WTiS2Se2 (P3m1) / rev-vdW-DF2 / lattice constant a: 3.348 Å / lattice constant c: 12.18 Å / density: 6.376 g/cm³ / mean distance to the nearest neighbour: 2.462 Å / shortest distance from Se to its first shell of neighbours: 2.547 Å / longest distance from Se to its first shell of neighbours: 2.576 Å
PdLi<sub>2</sub>O<sub>2</sub> (Immm, orthorhombic) / PBE / lattice constant a: 3.025 Å / lattice constant b: 3.796 Å / lattice constant c: 9.255 Å / density: 4.760 g/cm³ / mean distance to the nearest neighbour: 1.971 Å / shortest distance from O to its first shell of neighbours: 1.949 Å [observed: a = 2.975, b = 3.74, c = 9.354 Å (diffraction, on the paper's own axes), density = 4.85 g/cm³ (Li2CuO2 type, single crystal, X-ray density, single-crystal X-ray diffraction)]
In3GaP3Sb (Pm) / PBEsol / lattice constant a: 7.269 Å / lattice constant b: 4.178 Å / lattice constant c: 7.306 Å / density: 4.989 g/cm³ / mean distance to the nearest neighbour: 2.501 Å / β of the conventional cell: 109.4 °
FeNi<sub>3</sub> (I4/mmm, tetragonal), under biaxial strain of +1.2% in the (001) plane / PBEsol / lattice constant a: 3.526 Å / lattice constant c: 6.872 Å / density: 9.014 g/cm³ / mean distance to the nearest neighbour: 2.462 Å / shortest distance from Ni to its first shell of neighbours: 2.462 Å / longest distance from Ni to its first shell of neighbours: 2.493 Å